Calculated properties

rev-vdW-DF2 gives monoclinic nickel phosphorus trisulfide (C2/m) a largest spin moment on one atom of 1.038 μB. Experiment gives NiPS3 (C2/m) an ordered moment of 1.05 μB (monoclinic layered honeycomb, for Ni, quoted from earlier experiment).

PBE+U gives orthorhombic Sr2Mn2O5 (Pbam) (-0.75% biaxial strain in the (010) plane) (remark: not the ground state) a largest spin moment on one atom of 3.802 μB. Experiment gives unstrained Sr2Mn2O5 (Pbam) an ordered moment of 3.44 μB (for Mn, 20 K, neutron powder diffraction).

DFT (r2SCAN) predicts that orthorhombic CsNaCrF6 (Imma) has a largest spin moment on one atom of 2.000 μB.

DFT (PBE) predicts that Mn4Al11 (P-1) (+2.4% biaxial strain in the (100) plane) has a largest spin moment on one atom of 0.931 μB, an energy relative to the unstrained cell of 12.83 meV/atom and a mean in-plane stress, positive in tension of 5.846 GPa.